Computed values

orthorhombic elemental selenium (Se) (Cmcm, no. 63)
functional: rev-vdW-DF2
atomic volume: 29.3 Å³/atom
experimental value: Se (P21/c): volume 30.28 Å³/atom (diffraction)

tetragonal TaNi$_2$Al (P4/mmm, no. 123)
functional: GGA-PBEsol
atomic volume: 12.8 Å³/atom

orthorhombic CsRbPb$_2$I$_6$ (Pmn2$_1$, no. 31)
functional: r²SCAN
atomic volume: 45.4 Å³/atom

Ta8Si3C (P422)
functional: MACE-MPA-0 (machine-learned potential)
atomic volume: 15.5 Å³/atom

TaAgAl (I4mm)
functional: WC
atomic volume: 16.4 Å³/atom

tetragonal RuIr$_2$CuAl$_4$ (P4mm, no. 99)
functional: GGA-PBEsol
atomic volume: 13.2 Å³/atom

Ba2CoZnN (P4/mmm)
functional: DFT-LDA
atomic volume: 22.0 Å³/atom

A15 Nb$_3$Ir
functional: rMS-RPBEl
atomic volume: 16.9 Å³/atom
experimental value: volume 16.92 Å³/atom (diffraction)